Simulation summary

Y₂MgIr₃Ge₄ (P4̄m2, no. 115) was studied in r²SCAN, where its volume equals 18 Å³/atom. Within r²SCAN, Y₂RuAl₃ (R3̄m, no. 166) is found to have a volume of 19 Å³/atom. K4MgBr6 (R-3c) was studied in r²SCAN+rVV10, where its volume equals 32 Å³/atom. YCuZn (Pnma, no. 62) was studied in r²SCAN, where its volume equals 19 Å³/atom. Within r²SCAN, α-CsSO₂F is found to have a volume of 21 Å³/atom. Sr₂MgAu (R3m, no. 160) was studied in r²SCAN, where its volume equals 37 Å³/atom. Within r²SCAN, Ti2CrNi9 (P4/mmm) is found to have a volume of 11 Å³/atom. Within r²SCAN, BaAgCuS2 (Cmme) is found to have a volume of 22 Å³/atom. Within r²SCAN, Ca3Al2N4 (Pnna) is found to have a volume of 14 Å³/atom. In experiments on Ca3Al2N4 (C2/c), the volume is 13.42 Å³/atom (293 K, diffraction). ZrCo₅Si₃ (P6₃/m, no. 176) was studied in r²SCAN, where its volume equals 12 Å³/atom. Within r²SCAN+rVV10, Cs3Ce2ThS6 (C2/m) is found to have a volume of 31 Å³/atom. YCu₄Ag (F4̄3m, no. 216) was studied in r²SCAN, where its volume equals 15 Å³/atom. Cu₆CrO₈ (Pm3̄, no. 200) was studied in r²SCAN+U, where its volume equals 10 Å³/atom. Ti₄WIr₅ (P4/mmm, no. 123) was studied in r²SCAN, where its volume equals 15 Å³/atom. Cu4Zn (C2/m) was studied in r²SCAN, where its volume equals 12 Å³/atom. MgIn₆Cl₈ (R3̄, no. 148) was studied in r²SCAN+rVV10, where its volume equals 29 Å³/atom. Within r²SCAN, Ba₃Sr₂Al₅Sn (P6̄m2, no. 187) is found to have a volume of 31 Å³/atom. K₃VTe₄ (I4̄3m, no. 217) was studied in r²SCAN+rVV10, where its volume equals 37 Å³/atom. Within r²SCAN, ZrRh₆Si₄ (P6̄m2, no. 187) is found to have a volume of 14 Å³/atom. ordered Mg₁.₅Zn₃.₅Ag (R3̄m, no. 166) was studied in r²SCAN, where its volume equals 16 Å³/atom. Within r²SCAN+U, TlBa₂PuO₆ (C2/m, no. 12) is found to have a volume of 18 Å³/atom. MnBe2 (P63/mmc) was studied in r²SCAN, where its volume equals 9 Å³/atom. Within r²SCAN+rVV10, CaMgAsBr (R3̄m, no. 166) is found to have a volume of 27 Å³/atom. Within r²SCAN+U, RbBa₂V₂F₁₁ (I4/mmm, no. 139) is found to have a volume of 17 Å³/atom. BaSrAu₃ (Cmcm, no. 63) was studied in r²SCAN, where its volume equals 29 Å³/atom. Within r²SCAN+rVV10, BSe (R3m) is found to have a volume of 16 Å³/atom. FeCo₂InC (P4/mmm, no. 123) was studied in r²SCAN, where its volume equals 11 Å³/atom. Sc3MgN (Cm) was studied in r²SCAN, where its volume equals 19 Å³/atom. Within r²SCAN+rVV10, Tl2PbZnBr6 (P1) is found to have a volume of 34 Å³/atom. KCdB₃O₆ (C2/c, no. 15) was studied in r²SCAN, where its volume equals 13 Å³/atom. Experimentally, it has a volume of 12.95 Å³/atom (298 K, diffraction). C₇H₁₀O₆ (P2₁, no. 4) was studied in r²SCAN+rVV10, where its volume equals 8 Å³/atom. In the lab, it shows a volume of 9.11 Å³/atom (293 K, diffraction). CrFe₂AlC (P4/mmm, no. 123) was studied in r²SCAN, where its volume equals 11 Å³/atom.